Calculated properties

Experiment gives TiB2 (P6/mmm) a volume of 8.55 Å³/atom (diffraction). At the revPBE+D3 level, AlB2-type titanium diboride shows a mean atomic volume of 8 Å³/atom. Experimentally, NbBr5 (monoclinic) has a formation enthalpy of -556 kJ/mol (298 K). According to HSE06 hybrid DFT, NbBr5 [P-1] has a ΔHf of -1.0 eV per atom. According to HSE06+D3, rock-salt lanthanum nitride has a theoretical band gap of 0.5 eV. In the lab, HfC (Fm-3m) shows a shear modulus of 179 GPa (rock salt), a Young's modulus of 400 GPa (293 K), a Poisson's ratio of 0.17 (298 K), a C11 of 500 GPa and a C12 of 114 GPa (B1 NaCl, 298 K). According to r2SCAN+D4, rock-salt HfC [Fm-3m] has a polycrystalline shear modulus G of 197 GPa, an E_iso of 468 GPa, an isotropic transverse contraction ratio of 0.185, a single-crystal elastic constant C11 of 528 GPa, a single-crystal elastic constant C12 of 108 GPa and a single-crystal elastic constant C13 of 108 GPa. When InN (P63mc) is measured, the C33 is 265 GPa (film, grazing-incidence inelastic x-ray scattering), the C44 is 55 GPa (film, grazing-incidence inelastic x-ray scattering) and the C66 is 58 GPa (film, grazing-incidence inelastic x-ray scattering). According to BLYP, wurtzite indium nitride has a single-crystal elastic constant C33 of 196 GPa, a single-crystal elastic constant C44 of 47.7 GPa and a single-crystal elastic constant C66 of 54.9 GPa. At the AM05 level, cubic Cd₄As₂I₃ [Pa3̄] shows a ΔHf of -0.3 eV per atom. According to PBE0, Ti3GeC2 [P63/mmc] has a net magnetization of 0.0 Bohr magnetons per atom. As measured, TaN (P6/mmm) has a volume of 11.28 Å³/atom (diffraction). At the vdW-DF2 level, δ-tantalum nitride shows a mean atomic volume of 11 Å³/atom.